Computed values

Crystal  Symmetry  System  Method  Result  observed
trigonal Ti₂In₁₂N  P-3m1  -  r²SCAN+rVV10  formation energy from the elements -0.29 eV per atom  -
PdGe  Pnma  -  a learned potential, at 300 K with vibrations, on a structure that the potential relaxed and DFT didn't  V(300 K) from an ML potential including phonons 15.88 Å³/atom  volume 15.75 Å³/atom (diffraction)
trigonal Zn₄Sb₂O₉  P-3c1  -  r²SCAN  mass density 6.56 g/cm³; signed distance to the hull of all other phases (positive above) 44 meV atom⁻¹; cohesive energy (E_coh) 4.02 eV per atom  -
hexagonal Ba₅Zn₂Al₃Pb  P-6m2  -  r²SCAN  net spin moment 0.00 μ_B/atom  -
tetragonal CuZnPS₄  I-4  temperature: 300, carriers: holes, doping: 19  r²SCAN  ε∞ (AMSET input) 6.2; AMSET input static dielectric constant ε0 8.5; ħω_po 31 meV; input longitudinal modulus for the AMSET calculation 89 GPa  -
ZrNbGe  I4/mmm  -  r²SCAN  r2SCAN resistivity of a square wire of width 8 nm at 300 K 33.5 μΩ·cm  -
rhombohedral BaPdBr₆  R-3  -  r²SCAN  formation energy from the elements -1.07 eV per atom  -
orthorhombic NaBaNiGe  Cmcm  -  r²SCAN  atomic volume 32.0 Å³/atom  -
rhombohedral Li₅Mg₃Pd₅Ge₅  R3m  -  r²SCAN  mass density 5.95 g/cm³; signed distance to the hull of all other phases (positive above) 36 meV atom⁻¹; cohesive energy (E_coh) 3.45 eV per atom; density of states at the Fermi energy 0.34 per eV per atom  -
monoclinic Zn₂Se₇  C2  -  r²SCAN+rVV10  mass density 5.07 g/cm³; cohesive energy (E_coh) 2.77 eV per atom  -
tetragonal CsAgCl₂  -  -  r²SCAN  high-frequency dielectric constant ε∞ 2.98; min. optical phonon freq. 29 cm⁻¹; ω_max(Γ) with LO–TO splitting 231 cm⁻¹; silver vibration frequency with the remaining atoms frozen 82 cm⁻¹  -
Mg2Zr2S5  P-3m1  -  r²SCAN  solar-weighted absorptance of a planar surface 72 %; plasmonic figure of merit −ε′/ε″ at 633 nm 0.00; reflectivity at 633 nm 14 %  -